Q: What does GGA-PBE give for rutile WO2?
A: The formation energy is -1.9 eV/atom.
When WO2 (P21/c) is measured, the formation enthalpy is -589.5 kJ/mol (298.15 K).

Task: estimate the PET-OMat-S (machine-learned potential) result for a freestanding sheet of NbSnS4 (C2/m) (1 monolayer) (remark: doubtful: it includes the strain energy of another functional's geometry).
Answer: formation energy -0.6 eV/atom

Q: What does GGA-PBE give for NaTa2O6 (Fd-3m)?
A: The formation energy is -2.4 eV/atom.

Task: estimate the GGA-PBE result for YAlSc4N6 (Cm).
Answer: formation energy -1.7 eV/atom

Q: What does GGA-PBEsol give for In2Ga2P3Bi (Cm)?
A: The formation energy is -0.1 eV/atom.

Task: estimate the RPBE result for L21 Ni2MnSn (remark: doubtful: it includes the strain energy of another functional's geometry).
Answer: formation energy -0.1 eV/atom
In experiments on it, the formation enthalpy is -118.8 kJ/mol (298 K, direct reaction calorimetry).

Q: What does GGA-PBEsol give for Si4Ge3C (Cm)?
A: The formation energy is 0.2 eV/atom.

Q: What does PBE+D3 give for Al5GaN4AsP (P3)?
A: The formation energy is -0.8 eV/atom.